DFT results

formula, symmetry, case, theory, result, measured
cubic NbSrKSbO6, F-43m, -, MACE-MPA-0 (machine-learned potential), min. optical phonon freq. at Γ (imag. as negative) -124.0 cm^-1, -
monoclinic Si2GeO6, C2, "+1.6% biaxial strain parallel to (010), zero out-of-plane strain", MACE-MPA-0 (machine-learned potential), min. optical phonon freq. at Γ (imag. as negative) 105.3 cm^-1, -
HfO2, Pca21, -, LDA, min. optical phonon freq. at Γ (imag. as negative) 127.8 cm^-1; mean high-frequency relative permittivity 5.093; long-wavelength index of refraction (isotropic average) 2.257, "HfO2 (phase not stated): electronic permittivity = 4 (refractive index squared), refractive index = 1.95 (infrared)"
ZrNBr, -, freestanding sheet, PET-OMat-S (machine-learned potential), min. optical phonon freq. at Γ (imag. as negative) 44.05 cm^-1, -
stannite CdCu2SiTe4, -, at p = 4 GPa, GGA-PBEsol, min. optical phonon freq. at Γ (imag. as negative) 31.80 cm^-1, -
CuPt-ordered GaInAs2, R3m, -, PET-OMAD-S (machine-learned potential), min. optical phonon freq. at Γ (imag. as negative) 43.31 cm^-1, -
BiSbSe3, -, "freestanding sheet, biaxial in-plane strain ε = -1%", GGA-PBEsol, min. optical phonon freq. at Γ (imag. as negative) 46.66 cm^-1, -
tetragonal AlTlAs2, P4/mmm, -, PET-MAD-S 1.6 (machine-learned potential), min. optical phonon freq. at Γ (imag. as negative) 32.57 cm^-1, -
wurtzite MgTe, P63mc, "+2.4% biaxial strain in the (0001) plane, other dimensions held", GGA-PBEsol, min. optical phonon freq. at Γ (imag. as negative) 40.08 cm^-1; mean high-frequency relative permittivity 5.572; long-wavelength index of refraction (isotropic average) 2.360; optical birefringence (extraordinary minus ordinary) 0.025, -
beta-ZrNCl, -, -, PBE+D3(BJ), min. optical phonon freq. at Γ (imag. as negative) 123.4 cm^-1; mean high-frequency relative permittivity 5.605; long-wavelength index of refraction (isotropic average) 2.368; optical birefringence (extraordinary minus ordinary) -0.461, "electronic permittivity = 5 (in the basal plane, optical reflectivity)"
trigonal Nb4S3Se5, P3m1, -, GFN1-xTB (tight binding), min. optical phonon freq. at Γ (imag. as negative) -29.94 cm^-1, -
monoclinic Zn5MgSe6, Cm, -, MACE-MPA-0 (machine-learned potential), min. optical phonon freq. at Γ (imag. as negative) 51.82 cm^-1, -
tetragonal CuCoTi2, P4/mmm, -, PET-OMat-S (machine-learned potential), min. optical phonon freq. at Γ (imag. as negative) 103.3 cm^-1, -
orthorhombic SnZrHf2O8, Pmm2, -, MACE-MPA-0 (machine-learned potential), min. optical phonon freq. at Γ (imag. as negative) -84.24 cm^-1, -
rhombohedral ZnHgTe2, R3m, -, LDA, min. optical phonon freq. at Γ (imag. as negative) 28.21 cm^-1, -
rhombohedral SnPbS2, R-3m, -, PET-OMAD-S (machine-learned potential), min. optical phonon freq. at Γ (imag. as negative) 42.53 cm^-1, -
BaFCl, F-43m, at 4 GPa, GGA-PBE, min. optical phonon freq. at Γ (imag. as negative) 122.4 cm^-1, -
hexagonal AcN, P63mc, +1.5% biaxial strain parallel to (0001), r²SCAN, min. optical phonon freq. at Γ (imag. as negative) 70.56 cm^-1, -
Al4P2AsSb, Cm, -, GFN1-xTB (tight binding), min. optical phonon freq. at Γ (imag. as negative) 13.28 cm^-1, -
cubic LaB6, Pm-3m, -, WC, min. optical phonon freq. at Γ (imag. as negative) 187.2 cm^-1, -
orthorhombic Mg2Na4SeS3, Fmm2, under uniaxial strain of +3% in the [010] direction, GGA-PBEsol, min. optical phonon freq. at Γ (imag. as negative) 101.5 cm^-1; mean high-frequency relative permittivity 3.622; long-wavelength index of refraction (isotropic average) 1.903, -
trigonal Zn2MgO3, P-3m1, at p = 9 GPa, GGA-PBE, min. optical phonon freq. at Γ (imag. as negative) 127.8 cm^-1; mean high-frequency relative permittivity 4.367, -
tetragonal HfZrCa2O6, I4/m, -, SevenNet-l3i5 (machine-learned potential), min. optical phonon freq. at Γ (imag. as negative) -169.4 cm^-1, -
orthorhombic HfSi, Cmmm, fixed TiSi cell, MACE-MPA-0 (machine-learned potential), min. optical phonon freq. at Γ (imag. as negative) 181.7 cm^-1, -
orthorhombic W2Se3Te, Pmc21, -, PET-OMat-S+D3(BJ) (machine-learned potential), min. optical phonon freq. at Γ (imag. as negative) 20.57 cm^-1, -
NbMoS3Se, P3m1, -, GFN1-xTB (tight binding), min. optical phonon freq. at Γ (imag. as negative) 11.01 cm^-1, -
monoclinic Mo3WS8, Cm, -, PBE+D3(BJ), min. optical phonon freq. at Γ (imag. as negative) 35.39 cm^-1; mean high-frequency relative permittivity 12.74; long-wavelength index of refraction (isotropic average) 3.570, -
wurtzite CdTe, P63mc, -, Stillinger-Weber (force field), min. optical phonon freq. at Γ (imag. as negative) 53.37 cm^-1, -
Pd5CuSn6, P-3m1, -, SevenNet-l3i5 (machine-learned potential), min. optical phonon freq. at Γ (imag. as negative) 37.83 cm^-1, -
orthorhombic AgCuNi2, Amm2, -, PET-OMat-S (machine-learned potential), min. optical phonon freq. at Γ (imag. as negative) 73.89 cm^-1, -
rhombohedral RbPF6, R-3, -, r²SCAN+D4, min. optical phonon freq. at Γ (imag. as negative) 69.12 cm^-1; mean high-frequency relative permittivity 1.906; long-wavelength index of refraction (isotropic average) 1.380; optical birefringence (extraordinary minus ordinary) 0.012, -
trigonal In4Te2SeS, P3m1, -, PBE+D3(BJ), min. optical phonon freq. at Γ (imag. as negative) 20.09 cm^-1, -